compound & symmetry & system & theory & remark & result & observed \\
\hline
CsCoFeO$_{4}$ & I-4 & - & r2SCAN+rVV10 & - & net spin moment 1.43 μB per atom & - \\
Mn$_{3}$Co$_{6}$Ge$_{2}$Te & Immm & - & r2SCAN & - & volume per atom 12.2 Å3/atom & - \\
CsTlO & C2/m & - & r2SCAN+rVV10 & - & formation energy per atom -1.13 eV per atom & - \\
CsBS$_{2}$ & Immm & - & r2SCAN+rVV10 & - & computed E$_{gap}$ 2.87 eV & - \\
BaP$_{2}$N$_{4}$ & P6$_{3}$22 & - & r2SCAN & - & volume per atom 13.2 Å3/atom & - \\
LiMnTiBr$_{6}$ & P-1 & - & PBEsol+DMFT at 600 K, paramagnetic & - & largest unscreened (instantaneous) local moment along one axis within DMFT 4.86 μ_B; largest screened local moment along one axis from paramagnetic DMFT 4.8 μ_B; PM-phase electronic gap within DMFT 0.7 eV & - \\
CuAlB$_{4}$ & P6/mmm & - & r2SCAN & - & net spin moment 0.00 μB per atom & - \\
GdBeGe & P-6m2 & - & r2SCAN & - & net spin moment 2.53 μB per atom & - \\
SrVH2O & I4/mcm & - & r2SCAN & - & formation energy per atom -1.40 eV per atom & - \\
CaScAu$_{2}$Si$_{2}$ & P-6m2 & - & r2SCAN & - & shear elastic modulus 54 GPa; Young's modulus (Y) 135 GPa & - \\
Pb$_{2}$Mn$_{2}$CrO$_{9}$ & P-1 & - & PBEsol+DMFT at 600 K, paramagnetic & - & largest unscreened (instantaneous) local moment along one axis within DMFT 3.15 μ_B; largest screened local moment along one axis from paramagnetic DMFT 3.0 μ_B; PM-phase electronic gap within DMFT 1.1 eV & - \\
Mn$_{3}$Se$_{4}$ & C2/m & transition: Curie & PBE linear response & - & linear-response Curie–Weiss temperature Θ$_{CW}$ 321 K & - \\
elpasolite K$_{2}$NaAlH$_{6}$ & - & gap: HSE06, wavelength: 589, thickness: 500 & an independent-particle absorption spectrum (r2SCAN, shifted to HSE06's gap) & - & Abbe number V$_{d}$ 26.9 & - \\
Cs$_{2}$Hg$_{3}$Se$_{4}$ & Ibam & - & a Pourbaix diagram (r2SCAN+rVV10, with tabulated energies of ions and oxides) & - & highest atomic fraction in aqueous or gaseous species (excluding O and H atoms) at pH 7 over the potential range −0.7 to 0.7 V 67 %; volume of O-bearing solid corrosion products normalised to the parent volume where the parent is least stable in the −0.7 to 0.7 V window at pH 7 0.0; maximum aqueous decomposition free energy ΔG$_{pbx}$ between −0.7 and 0.7 V at pH 7 0.58 eV per atom & - \\
Na$_{2}$TeO$_{4}$ & Imma & - & HSE06 & - & computed E$_{g}$ (direct) 3.07 eV; ρ 4.26 g/cm^3; signed distance to the hull of all other phases (positive above) 221 meV atom⁻¹ & Na2TeO4 (orthorhombic, Pbcn): density = 4.28 g/cm³ (measured density) \\
La$_{3}$MnFeS$_{7}$ & P6$_{3}$ & - & r2SCAN & - & ρ 4.55 g/cm^3; signed distance to the hull of all other phases (positive above) -12 meV atom⁻¹; E$_{coh}$ 5.25 eV per atom & - \\
ScPt$_{2}$Si & P6$_{3}$/mmc & - & r2SCAN & - & volume per atom 16.4 Å3/atom & - \\
La$_{2}$CuPtO$_{6}$ & P2$_{1}$/m & - & r2SCAN & - & formation energy per atom -2.27 eV per atom & - \\
MnCrMoO$_{6}$ & P4$_{2}$nm & - & r2SCAN & - & formation energy per atom -2.17 eV per atom & - \\
Cs$_{2}$FeSbSe$_{4}$ & P-1 & - & r2SCAN+rVV10 & - & site magnetic moment (max.) 3.46 μ_B; volume magnetization μ$_{0M}$ 0.00 T; magnetic energy difference ΔE = E$_{other}$ − E$_{FM}$ (lowest-energy other order) -304 meV per magnetic atom & - \\
Ba₂EuTaO₆ & I4/m, No. 87 & - & r2SCAN & the magnetic order is undecided & site magnetic moment (max.) 5.92 μ_B; volume magnetization μ$_{0M}$ 0.45 T; magnetic energy difference ΔE = E$_{other}$ − E$_{FM}$ (lowest-energy other order) 1 meV per magnetic atom & - \\
LaIr$_{2}$P$_{2}$ & P4/nmm & - & r2SCAN & - & ρ 11.43 g/cm^3; signed distance to the hull of all other phases (positive above) -72 meV atom⁻¹; E$_{coh}$ 6.12 eV per atom; N(E$_{F}$) 0.37 per eV per atom & - \\
Rb$_{2}$CuVS$_{4}$ & F222 & - & r2SCAN+rVV10 & - & shear elastic modulus 10 GPa; Young's modulus (Y) 26 GPa & - \\
Tl2NiMnBr6 & P21/c & - & r2SCAN+U+rVV10 & - & volume per atom 27.4 Å3/atom & - \\